At the HSE06@PBE level, a (1 1 0)-oriented surface of zinc-blende InP [F-43m] (d_slab = 16.8 Å) shows a calculated band gap of 1.47 eV. Experiment gives bulk InP (cubic (-43m), F-43m) a band gap of 1.35 eV.
At the r2SCAN level, the (100) surface of Nb2CN [Imm2] (4.5 Å film) shows a work function φ of 3.93 eV.
At the PBE level, a C dopant on a Ge site (CGe) (site 1 of 3) in PbSi4Ge5 [I-4m2] (substituted fraction x = 1/25) shows a cell length a of 4.009 Å, a unit cell dimension c of 28.91 Å, a mean dopant-site bond length (CN = 4) of 2.020 Å and an atomic volume change ΔΩ/Ω_0 of -2.721 %.
According to PBEsol, a (10-10)-oriented surface of La2Pd4CdPb [P-3m1] (d_slab = 4.0 Å) has a DOS within ~0.2 eV of E_F of 0.753 states/eV per atom.
According to PW91, the (11-20) surface of In3PAs2 [P3m1] (8.5 Å film) has an electron affinity (EA) of 4.04 eV.
At the PBEsol level, the (110) surface of chalcopyrite CuInSe2 [I-42d] (8.2 Å film) shows an electron affinity (EA) of 4.39 eV. Experimentally, CuInSe2 (I-42d) has an electron affinity of 4.6 eV.
According to MACE-MPA-0 (machine-learned potential), Al7P2As2Sb3 [R3m] has a Hill shear modulus of 29.55 GPa, an E_VRH of 77.73 GPa, a second-order elastic constant C11 of 113.7 GPa, a second-order elastic constant C12 of 48.17 GPa, a second-order elastic constant C13 of 46.04 GPa and a second-order elastic constant C33 of 123.5 GPa.
According to PBE+D3(BJ), a F dopant on an O site (FO) (site 1 of 2) in GaAl3O6 [R3] (substituted fraction x = 1/24) has a calculated maximum bandgap in the neighbourhood of the Fermi energy of 4.168 eV and a calculated gap between the highest occupied and lowest unoccupied levels of 0.000 eV. Measurements on GaAl3O6 (alloy, R-3c) find a band gap of 7.88 eV (film, XPS energy-loss onset).